Compound & Space group & Theory & K_0 [GPa] & measured \\
\hline
NbSeBr3 & No. 13 & r2SCAN+rVV10 & 17 & - \\
LiZnTiVN4 & No. 7 & r²SCAN & 127 & - \\
SrCdO2 & Pmmn & r²SCAN & 114 & - \\
NaN3 & No. 205 & r²SCAN & 27 & NaN3 (C2/m): bulk modulus 17.56 GPa (equation of state) \\
Mg2BeTeSe2 & Imm2 & r2SCAN+rVV10 & 54 & - \\
Th2CO2 & P-3m1 & r²SCAN & 174 & - \\
Sr2Pb & No. 225 & r²SCAN & 25 & - \\
Mo2TcGe & No. 131 & GGA-PBEsol & 265 & - \\
Rh3Zn2Al & No. 164 & r²SCAN & 204 & - \\
HfZrGa6 & I4mm & GGA-PBEsol & 110 & - \\
Fe2AlSi & No. 225 & r²SCAN & 241 & - \\
GaSe2 & No. 14 & r2SCAN+rVV10 & 21 & - \\
YZr2B6 & No. 191 & r²SCAN & 215 & - \\
PtZr2Se6 & No. 162 & r2SCAN+rVV10 & 30 & - \\
La4O4(SeO3)Se & No. 2 & r²SCAN & 74 & - \\
Ba2Ge2Te5 & No. 33 & r2SCAN+rVV10 & 30 & - \\
Cu6AlSi & No. 25 & r²SCAN & 154 & - \\
Hf2CPo & No. 194 & GGA-PBEsol & 142 & - \\
Na4MgN & No. 129 & r²SCAN & 15 & - \\
PdSi12As6 & R-3 & r²SCAN & 66 & - \\
HfZr2TiHg4 & No. 123 & GGA-PBEsol & 120 & - \\
K2NaSbSe2S2 & Fmm2 & r2SCAN+rVV10 & 21 & - \\
MgGaAlO4 & No. 74 & r²SCAN & 196 & - \\
Hg2SiSe4 & I-4 & r2SCAN+rVV10 & 40 & - \\
K2Mn3Fe2O10 & No. 12 & r2SCAN+U & 74 & - \\
Y2BiTe2 & No. 129 & r2SCAN+rVV10 & 52 & - \\
MgGaCrO4 & P4122 & r2SCAN+U & 199 & - \\
Zn3GeP2Se2 & No. 6 & r2SCAN+rVV10 & 75 & - \\
TlIn8Pb2 & No. 139 & r²SCAN & 40 & - \\
TlBiO2 & Pbcm & r²SCAN & 19 & - \\
SiO2 & No. 206 & r²SCAN & 52 & SiO2 (amorphous, silica glass): bulk modulus 37 GPa \\
Cu2BeSiS4 & No. 31 & r²SCAN & 92 & - \\